| compound | space group | system | theory | volume per atom [Å³ per atom] | measured |
|---|---|---|---|---|---|
| Ga$_{2}$InZn$_{3}$Pd$_{3}$Rh$_{3}$ | #35 | - | r2SCAN | 14.3 | - |
| GaV$_{3}$O$_{8}$ | #8 | - | r2SCANh | 11.3 | - |
| Cu$_{2}$PbO$_{2}$ | #141 | - | r2SCAN | 15.0 | Cu2PbO2 (C2/c): volume = 15.08 Å³/atom (diffraction) |
| PtS$_{2}$ | #186 | - | rVV10 | 19.8 | PtS2 (P-3m1): volume = 18.26 Å³/atom (diffraction) |
| Ba$_{2}$NF | #166 | ε$_{biax}$ = +2.4% in the (0001) plane | PET-MAD-S 1.6 (machine-learned potential) | 23.9 | - |
| Zn$_{2}$CdBeSe$_{4}$ | #160 | - | MACE-MPA-0 (machine-learned potential) | 23.6 | - |
| ordered Sn$_{0.125}$Si$_{0.875}$ | #8 | ε$_{biax}$ = -0.8% in the (001) plane | GFN1-xTB (tight binding) | 22.7 | - |
| SnCaS$_{2}$ | #129 | Pmn2₁ symmetry before optimization | LDA | 22.8 | - |